Benchmark for NdRuSi2 (P21/m)

### Volume
| source | value | notes |
|---|---|---|
| PBE | 18.65 Å³/atom | calculated |
| r²SCAN | 18.48 Å³/atom | calculated |
| lab | 18.17 Å³/atom | diffraction |